Simulation summary

PET-MAD-S 1.6 (machine-learned potential) predicts that W2IrPt [Pmm2] has a shear modulus (Hill average) of 146.9 GPa, a Young's modulus (Hill average) of 374.0 GPa, a Poisson's ratio (Hill average) of 0.273, a longitudinal speed of sound in a polycrystal of 4.759 km/s, a transverse speed of sound in a polycrystal of 2.659 km/s and an elastic Debye temperature of 356.7 K.

DFT-PBEsol predicts that ZrPtSi [Pnma] has a lattice constant a of 6.583 Å, a lattice constant b of 3.887 Å, a lattice constant c of 7.536 Å, a density of 10.83 g/cm³, a mean distance to the nearest neighbour of 2.563 Å and a shortest distance from Si to its first shell of neighbours of 2.470 Å. When it is measured, a = 6.597, b = 3.902, c = 7.539 Å (quoted from experiment, on the paper's own axes).

SevenNet-l3i5 (machine-learned potential) gives Ba2ZrNbO6 [P4/mmm] (remark: without LO-TO splitting) a highest zone-center phonon of 653 cm⁻¹.

DFT-HSE06 gives a freestanding sheet of MoSe2 (cell parameters taken from MoS2) an ionization energy of 5.58 eV.

GLLB-SC gives h-WO3 [P6/mmm] a theoretical band gap of 2.10 eV. In the lab, WO3 (hexagonal, P6/mmm) shows an optical gap of 3.17 eV (nanostructure, hydrothermal nanosheet film grown with 20% ethanol, UV-Vis Tauc plot).

DFT-PBE predicts that V3Mn [Cmmm] has a density of 6.818 g/cm³, a mean distance to the nearest neighbour of 2.462 Å, a lattice constant a of 2.932 Å, a lattice constant b of 4.240 Å, a lattice constant c of 8.140 Å and a mean distance from the V site to its first shell of neighbours of 2.683 Å.

DFT-PBE gives NbVSi2 [Pmmm] a transverse speed of sound in a polycrystal of 3.659 km/s and an elastic Debye temperature of 498.8 K.

DFT-PBE predicts that HfO2 [P3221] has an energy relative to the rutile structure of 251.2 meV/atom.

DFT-HSE06 predicts that ordered Mg0.75Zn0.25F2 [Immm] (remark: doubtful: it includes the strain energy of another functional's geometry) has an energy relative to the Cmmm order of 0.562 meV/atom.

DFT-PBEsol gives PbSnSSe [R3m] (ε_biax = -1.6% in the (0001) plane) a lattice constant a of 4.120 Å, a lattice constant c of 20.87 Å, a density of 7.096 g/cm³, a mean distance to the nearest neighbour of 2.909 Å, a shortest distance from Se to its first shell of neighbours of 2.954 Å and a longest distance from Se to its first shell of neighbours of 3.023 Å.

PW91 predicts that ordered In0.8Al0.2As [I-4] has a formation energy of -0.32 eV per atom.

DFT-PBE predicts that Co3Ag3In2Bi2 [Pmm2] has a magnetic moment of 0.25 μB per atom.

PBEsol+D3 predicts that PbSi2C3 [P3m1] (under 6 GPa) has a volume of 12.4 Å³ per atom.

DFT (LDA) predicts that 4H-SiC (initialized in the P63mc phase) (remark: doubtful: it includes the strain energy of another functional's geometry) has an energy relative to the P3m1 structure of -0.91 meV/atom.

DFT-PBE predicts that cubic LaAlO3 has a volume of 11.1 Å³ per atom. When it is measured, the volume is 11.11 Å³/atom (diffraction).

DFT-PBEsol predicts that half-Heusler YNiBi has a longitudinal speed of sound in a polycrystal of 4.253 km/s, a transverse speed of sound in a polycrystal of 2.467 km/s and an elastic Debye temperature of 292.1 K.

r²SCAN+D3(BJ) gives ordered Bi2Se0.5Te2.5 [Cm] (under 4 GPa) (remark: doubtful: two programs disagree under rev-vdW-DF2) a lattice constant c of 9.461 Å.

GFN1-xTB (tight binding) gives ordered Ge0.5Si2.5N4 [Pm] (ε_biax = -1% in the (001) plane) an energy relative to the unstrained cell of 2.343 meV/atom and a mean in-plane stress, positive in tension of -3.273 GPa.

PET-OMat-S+D3(BJ) (machine-learned potential) predicts that SrMgSe2 [R-3m] (+0.75% biaxial strain in the (0001) plane) (remark: without LO-TO splitting) has a highest zone-center phonon of 256 cm⁻¹.

DFT-PBEsol gives B2 HfCo (remark: not the ground state) a density of 13.09 g/cm³, a mean distance to the nearest neighbour of 2.695 Å, a lattice constant a of 3.111 Å and a mean distance from the Co site to its 8 nearest neighbours of 2.695 Å. As measured, it has a = 3.165 Å (primitive cubic, powder, mechanically alloyed).

PET-OMAD-S (machine-learned potential) predicts that a freestanding sheet of HfS2 (remark: without LO-TO splitting) has a highest zone-center phonon of 316 cm⁻¹.

rigid-ion Morse (force field) gives Sr2ZrSnO6 [Pmm2] (remark: doubtful) an elastic constant C44 of 79.06 GPa, a Poisson's ratio (Hill average) of 0.257, a longitudinal speed of sound in a polycrystal of 7.217 km/s, a transverse speed of sound in a polycrystal of 4.125 km/s and an elastic Debye temperature of 566.8 K.

MACE-MPA-0 (machine-learned potential) gives WHf3O8 [Cmmm] a shear modulus (Hill average) of 73.62 GPa, a Young's modulus (Hill average) of 196.5 GPa, a Poisson's ratio (Hill average) of 0.335, a longitudinal speed of sound in a polycrystal of 5.669 km/s, a transverse speed of sound in a polycrystal of 2.825 km/s and an elastic Debye temperature of 404.4 K.

DFT (LDA) predicts that Au3Ag3Sn2 [P-6m2] (remark: doubtful: it includes the strain energy of another functional's geometry) has a formation energy of -0.05 eV per atom.